Computed values

Crystal  Space group  System  Method  Theoretical Eg [eV]  observed
AlGaO3  R3c  -  HSE06@PBE  5.68  AlGaO3 (alloy, R-3c): band gap = 6.45 eV (film, XPS energy-loss onset)
tetragonal platinous sulfide  -  -  HSEsol  1.57  optical gap = 1.4 eV (at an unstated temperature, by diffuse reflectance)
anti-Ruddlesden-Popper Sr4Sb2O  -  using the Sr4Bi2O cell parameters  r2SCAN+rVV10  1.34  -
RbCuAlN2  P-4m2  -  DFT-LDA  0.00  -
InAlO3  Pm-3m  using the LaAlO3 cell parameters  LAK  0.00  -
Ga3AlO6  R3  -  GW (G0W0@PBE)  4.89  Al0.5Ga1.5O3 (alloy, monoclinic beta, C2/m): band gap = 5.15 eV (film, XPS energy loss onset)
Ga2AlN3  P3m1  P3m1 ordering, 17% unlike pairs  HSE06 hybrid DFT  3.70  Ga2AlN3 (alloy, P63mc): band gap = 4.09 eV (film, photoluminescence peak)
GeSiS4  I-4  +3.6% strain along the [110] axis, no transverse cell relaxation  LAK  3.02  -
BaSrZrTiO6  Pmm2  -  GW (G0W0@PBEsol)  4.14  -
copper gallium ditelluride (CuGaTe2)  -  isolated sheet  PBE+D3  0.00  -
bismuth orthophosphate (BiPO4)  I41/amd  -  PBE0+D3(BJ)-ATM  6.46  BiPO4 (P21/c): band gap = 3.87 eV (powder, diffuse reflectance)
SnGeO4  Pnc2  +3% biaxial strain in (001), no Poisson relaxation  DFT (PBEsol)  0.53  -